Simulation summary

Crystal	Symmetry	System	Theory	Remark	Volume [Å³/atom]	observed
YLuO4	No. 12	-	r2SCAN	-	12.5	-
Be3HgTe4	No. 215	-	GFN1-xTB (tight binding)	-	23.8	-
delafossite YCuO2	No. 166	+0.8% biaxial strain in the (0001) plane	PET-OMAD-S+D3(BJ) (machine-learned potential)	-	14.9	-
ordered Cd0.5Mg0.5O	No. 194	-	r2SCANh	-	15.7	-
PbB2GeO6	No. 148	-	HSE06	-	11.1	-
AuMg4	No. 139	-	MS-B86bl	-	21.0	-
SrCuSeF	P4/nmm	-2% uniaxial strain along [110]	PET-OMAD-S (machine-learned potential)	-	17.5	unstrained SrCuSeF (P4/nmm): volume = 18.25 Å³/atom (diffraction)
MgTiIrGa	No. 216	-	PBEsol	-	14.7	-
CdZnS2	P-4m2	at 1.5 GPa	r2SCAN	-	21.9	-
MgFeO2	No. 123	-	MACE-MPA-0 (machine-learned potential)	-	10.6	-
ordered CuGaSe0.5Te1.5	No. 5	-3.6% biaxial strain in the (001) plane	PET-OMat-S (machine-learned potential)	-	25.7	-
PbMgSnSe3	No. 44	-	revTPSS	-	25.7	-
Mg3ZnSi2O8	Cm	-	rigid-ion Morse (force field)	-	9.1	-
NbAg2	P6/mmm	at 12 GPa	MS0	-	15.8	-
zinc-blende InP	F-43m	-	r2SCAN	-	25.7	volume = 25.41 Å³/atom (diffraction)
ZrAuCd4	No. 191	-	r2SCAN+SOC	-	20.3	-
Mg2CoSn	No. 194	-1% uniaxial strain along [11-20]	r2SCAN+rVV10	-	17.8	-
K2PbSSe	No. 11	-	PBEsol	-	35.4	-
GaAl2P3	No. 156	at 4 GPa	PBEsol	-	19.5	-
LaIr3Pt2	No. 191	-	PET-OMat-S (machine-learned potential)	-	18.4	-
In3ScO6	No. 148	-	r2SCAN+D3(BJ)	-	12.7	-
W3Pt	No. 10	-	r2SCAN	-	15.8	-
FeSi	No. 221	-1% biaxial strain in the (111) plane	PET-MAD-S 1.6 (machine-learned potential)	-	9.9	-
LiAsF6	R-3	-	PBEsol	doubtful	12.3	-